DFT results

The (010) surface of LaTaO₄ (lanthanum tantalate) (P2/c, #13) (5.7 Å film) was studied in r2SCAN meta-GGA, where its ionization potential (IP) equals 7.09 eV.
Within GGA-PBE, a sheet of Pb₃Br₄Cl₂ is found to have an ionization potential (IP) of 7.08 eV.
ordered Si₀.₅Ge₀.₅O₂(100) (P4̄2₁m, #113) (6.5 Å film) was studied in GGA-PBE, where its ionization potential (IP) equals 8.44 eV.
zinc-blende gallium phosphide(110) (F4̄3m, #216) (17.3 Å film) was studied in HSE06@PBE, where its ionization potential (IP) equals 5.73 eV. Experimentally, it has an ionisation energy of 6.01 eV ((110) face).